Simulation summary

| formula | symmetry | system | experiment | theory | remark | result |
|---|---|---|---|---|---|---|
| tetragonal TiSi4C5 | I-4m2, tetragonal | - | - | PET-OMAD-S (machine-learned potential) | - | B_0 200 GPa |
| cubic GaMn | P213, cubic | on the lattice of MnSi | - | DFT-r2SCAN | - | lowest optical phonon frequency at Γ (imaginary shown as negative) 107.0 cm-1 |
| monoclinic GaCsSe2 | C2/c, monoclinic | - | - | r2SCAN+D4 | - | direction-averaged optical dielectric constant 4.088; orientationally averaged refractive index in the long-wavelength limit 2.022 |
| cubic InRuSr2O6 | Fm-3m, cubic | - | - | DFT-PBEsol | not the ground state | average volume per atom 13.0 Å^3/atom |
| tetragonal GeSi2 | I-4m2, tetragonal | -3% biaxial strain in the (001) plane | - | DFT-r2SCAN | - | unit-cell edge length a 3.779 angstrom; c-axis lattice parameter 16.86 angstrom; mass density 3.552 g/cm3; mean distance to the closest neighbouring atom 2.349 angstrom; distance from germanium to the closest atom in its first coordination shell 2.363 angstrom; longest Ge–neighbour distance in the first coordination sphere 2.367 angstrom |
| tetragonal Al2AuAgSe4 | I-4, tetragonal | - | - | DFT (LDA) | doubtful: it includes the strain energy of another functional's geometry | formation energy from the elements -0.49 eV per atom |
| tetragonal ZnRuHf2 | P4/mmm, tetragonal | - | - | PET-OMat-S (machine-learned potential) | - | average volume per atom 17.6 Å^3/atom |
| rhombohedral ZnGaInO4 | R3m, rhombohedral | - | ZnGaInO4 (R-3m): band gap = 3.27 eV (powder, optical gap) | DFT-HSE06 | - | theoretical band gap E_g 3.01 eV |
| zincblende MgSe | F-43m, cubic | +2.4% biaxial strain in the (111) plane, other dimensions held | - | DFT-r2SCAN | - | mean distance to the closest neighbouring atom 2.603 angstrom; distance from selenium to the closest atom in its first coordination shell 2.603 angstrom; longest Se–neighbour distance in the first coordination sphere 2.621 angstrom |
| monoclinic Hg3Zn2MgSe4Te2 | Cm, monoclinic | - | - | DFT-PBEsol | doubtful: the gap is so narrow that the bands may be inverted | electron effective mass m* 0.04 mₑ |
| monoclinic K2HSeI | P21/m, monoclinic | - | - | DFT-r2SCAN | - | direction-averaged hole mass m_h (harmonic mean) 1.578 mₑ; largest normal-mode wavenumber at the simulation cell's Brillouin-zone center 2362 cm-1 |
| rhombohedral ErCsS2 | R-3m, rhombohedral | - | - | HSEsol | - | largest local magnetic moment (spin contribution) 2.996 μ_B |
| NiRh3Si8 | Pm-3m | - | - | DFT-PBEsol | doubtful | mixing enthalpy with respect to Fm-3m NiSi2 and Fm-3m RhSi2 -23.79 meV/atom |
| tetragonal MgK2Br2I2 | I4/mmm, tetragonal | - | - | DFT-PBEsol | doubtful | direction-averaged hole mass m_h (harmonic mean) 1.280 mₑ |
| hexagonal ZnSc3C | P63/m, hexagonal | - | - | DFT-HSE06 | - | theoretical band gap E_g 0.00 eV |
| LaNiO2 | P4/mmm | -2.4% biaxial strain in the (001) plane, other dimensions held | - | DFT-HSE06 | doubtful; without LO-TO splitting | maximum zone-center phonon frequency (no LO-TO splitting) 633 cm-1 |